Calculated properties

Q: What does rVV10 give for AuPS2 (Cm)?
A: The V/N is 23 Å³ per atom.

Q: What does r2SCAN give for BaSeBr (Immm)?
A: The formation enthalpy is -2.1 eV atom⁻¹.

Task: estimate the M11 result for Al2STe2 (Imm2).
Answer: calculated smallest direct gap 8.018 eV

Task: estimate the r2SCAN result for zincblende MgSe (F-43m) (+3% biaxial strain parallel to (001)).
Answer: energy difference ΔE with respect to the unstrained lattice 6.286 meV per atom and avg. in-plane stress (+ = tension) 1.228 GPa

Q: What does HSE06 give for MgCu2S2 (R-3m)?
A: The formation enthalpy is -0.7 eV atom⁻¹.

Task: estimate the PBEsol result for Ag2SiSe3 (Cmc2_1).
Answer: CBM effective mass 0.09 m_e

Q: What does r2SCAN give for Na2ScGaS4 (I-4)?
A: The mass density is 2.415 g/cm3, the mean nearest-neighbour distance is 2.431 angstrom, the lattice constant a is 6.365 angstrom and the Sc-site bond length averaged over the 4 nearest neighbours is 2.442 angstrom.

Q: What does LDA give for ScTi3Sb2P2 (P3m1)?
A: The calculated band-gap energy is 0.0 eV.

Task: estimate the WC result for ScAlN2 (R3m) (+2% biaxial strain parallel to (0001)).
Answer: calculated smallest direct gap 2.977 eV

Task: estimate the PBEsol result for ScTe (P6_3/mmc) (P = 3 GPa) (remark: without LO-TO splitting).
Answer: highest optical phonon frequency at Γ 249 cm^-1

Task: estimate the PBEsol result for Ga3Al2N2As3 (R3m).
Answer: lowest ω_opt(Γ) (< 0 if imaginary) 43.87 cm^-1

Task: estimate the GW (G0W0 from HSE06) result for Ga3Al2AsSb4 (Imm2) (+0.75% axial strain in the [010] direction).
Answer: calculated band-gap energy 1.1 eV

Task: estimate the r2SCAN+D3(BJ)-ATM result for Ti2Mo2S5Te3 (P3m1) (+2.25% [1-100] uniaxial strain, lateral dimensions fixed).
Answer: N(E) within ~0.4 eV of EF 0.374 states/eV per atom, energy difference ΔE with respect to the unstrained lattice 3.799 meV per atom and uniaxial stress (+ tensile, − compressive) 2.757 GPa

Q: What does HSE06 give for Na2YKI5Br (P1)?
A: The lowest ω_opt(Γ) (< 0 if imaginary) is 32.78 cm^-1.

Task: estimate the PBEsol+DMFT result for CaNi2Ga (R-3m).
Answer: maximum dynamically screened moment of a d shell in the paramagnetic state 0.065 μB, largest equal-time local magnetic moment of any d shell 0.948 μB and effective mass enhancement 1.259

Q: What does optB88-vdW give for TaCo2Al (Fm-3m)?
A: The magnetic moment per atom is 0.4 μB per atom.
Experiment gives it a saturation moment per atom of 0.375 μB (L2_1).

Task: estimate the LDA result for Rh10ZnCd (I4/mmm).
Answer: N(E) within ~0.4 eV of EF 1.260 states/eV per atom

Q: What does PBEsol give for Ti6N (P-31m)?
A: The second-order elastic constant C33 is 249.3 GPa, the second-order elastic constant C44 is 63.17 GPa, the ν (Hill average) is 0.289, the longitudinal sound velocity vl (polycrystalline) is 6.972 km/s, the polycrystalline shear wave velocity is 3.796 km/s and the Debye temperature from elastic constants is 511.7 K.

Task: estimate the HSE06 result for CaAg2SiSe2S2 (C2).
Answer: calculated band-gap energy 1.3 eV

Task: estimate the MACE-MPA-0 (machine-learned potential) result for Ga5N3O3 (Pmm2).
Answer: formation enthalpy -1.2 eV atom⁻¹

Q: What does vdW-DF2 give for La4Ga2N (I4/mmm) (remark: doubtful: it relaxed to a cell whose proportions differ from the given one's by over 8%)?
A: The V/N is 30 Å³ per atom.

Task: estimate the r2SCAN+rVV10 result for Y4CNO2 (I4/mmm).
Answer: N(E) within ~0.2 eV of EF 0.174 states/eV per atom

Q: What does r2SCAN give for InAl3Sb4 (Pmm2) (+1.6% axial strain in the [100] direction)?
A: The d_max from Al to its first coordination shell is 2.706 angstrom and the mean transverse normal strain is -0.405 %.

Q: What does CAM-B3LYP give for wurtzite BP (+1.6% [0001] uniaxial strain, lateral dimensions fixed)?
A: The calculated band-gap energy is 4.7 eV.
When unstrained BP (F-43m) is measured, the band gap is 2.0 eV (300 K).

Q: What does r2SCAN+rVV10 give for TiIrPtNi (Pmmm)?
A: The V/N is 14 Å³ per atom.

Task: estimate the LDA result for Cs2FeGeTe4 (I-42m).
Answer: V/N 35 Å³ per atom

Task: estimate the vdW-DF-cx result for CaIrO3-type MgGeO3 (-2% biaxial strain parallel to (010)).
Answer: energy difference ΔE with respect to the unstrained lattice 11.51 meV per atom and avg. in-plane stress (+ = tension) -9.762 GPa

Q: What does PBEsol give for GaAl4P5 (I-4) ((110) plane strained biaxially by +1%, remaining dimensions unchanged)?
A: The lowest ω_opt(Γ) (< 0 if imaginary) is 132.0 cm^-1, the orientationally averaged electronic relative permittivity εr,∞ is 8.784 and the isotropically averaged refractive index n(λ → ∞) is 2.964.

Q: What does PET-MAD-S 1.6 (machine-learned potential) give for zircon-type LuVO4 (-1.2% axial strain in the [001] direction)?
A: The V/N is 13 Å³ per atom.
Experimentally, unstrained LuVO4 (I41/amd) has a volume of 12.80 Å³/atom (298 K, diffraction).

Q: What does PBEsol give for SrScZn2Ga2 (P-3m1)?
A: The B0 is 62 GPa.

Q: What does SG4 give for MgRuGa (Pmmm)?
A: The formation enthalpy is -0.2 eV atom⁻¹.

Q: What does PBEsol give for arsenopyrite-type FeAsSe (remark: without LO-TO splitting)?
A: The highest optical phonon frequency at Γ is 354 cm^-1.